Computed values

Formula & Space group & Case & Method & Remark & Result & experimental value \\
\hline
ZrPd₂Sb & P6₃/mmc & - & PBEsol & - & formation energy per atom -0.7 eV atom⁻¹ & - \\
MgZrPdIn & F-43m & - & r2SCAN & - & C44 51.29 GPa; Poisson's ratio (Hill) 0.381 & - \\
CeRh3B & Pm-3m & - & PBEsol & - & volume per atom 15 A^3/atom & volume 14.56 Å³/atom (diffraction) \\
Mg4LaAl3 & P4/mmm & on the lattice of Mg4LaGa3 & HSE06 & - & C33 105.2 GPa; C44 35.30 GPa; Poisson's ratio (Hill) 0.268; longitudinal wave velocity of the polycrystalline aggregate 6.050 km s⁻¹; S-wave velocity of the polycrystalline material 3.404 km s⁻¹; Debye temperature Θ_D from the average sound velocity 397.9 K & - \\
RbLi2BrCl2 & Immm & +1.6% uniaxial strain along [010], other dimensions held & TASK & - & average electron effective mass 0.46 mₑ & - \\
VS₂ & P6₃/mmc & on the lattice of NbS2 & mBEEF & - & net magnetization 0.3 μ_B/atom & - \\
PdGeSe₄ & P2/m & - & r2SCAN+rVV10 & - & near-Fermi-level density of states (DOS, window half-width ≈ 0.2 eV) 0.134 states/eV per atom & - \\
C₁₀H₈N₂S & P-1 & at 3 GPa & LDA & - & volume per atom 8 A^3/atom & C10H8N2S (P-1) at ambient pressure: volume 10.49 Å³/atom (120 K, diffraction) \\
KHgTlCl6 & P312 & - & HSE12s & - & computed energy gap 3.4 eV & - \\
CH3Cl & P21/c & at 4 GPa & rVV10 & doubtful & directionally averaged hole effective mass (harmonic mean) 1.970 mₑ & - \\
Cd₃Sn₂Se₂Te₃ & C2/m & +1.5% biaxial strain in the (001) plane, other dimensions held & r2SCAN+SOC & - & near-Fermi-level density of states (DOS, window half-width ≈ 0.2 eV) 0.067 states/eV per atom & - \\
WPb₃S₄Se₄ & R3m & - & SevenNet-l3i5 (machine-learned potential) & doubtful: it relaxed to a cell whose proportions differ from the given one's by over 8%; without LO-TO splitting & highest-frequency Γ mode without LO–TO splitting 344 cm^-1 & - \\
MnH₂ & I4/mmm & - & HSE06 & not the ground state; doubtful: differences from other cells or methods may come from unequal k-meshes, smearings or other settings & largest atomic spin magnetic moment 3.153 μB & - \\
FeCo2Ga3 & P4/mmm & - & PBEsol & - & volume per atom 11 A^3/atom & - \\
Zr₄N₂O₅ & I4cm & - & TASK & - & average electron effective mass 0.83 mₑ & - \\
Ag2MgZrSeS3 & Pm & - & PET-MAD-S 1.6 (machine-learned potential) & - & volume per atom 22 A^3/atom & - \\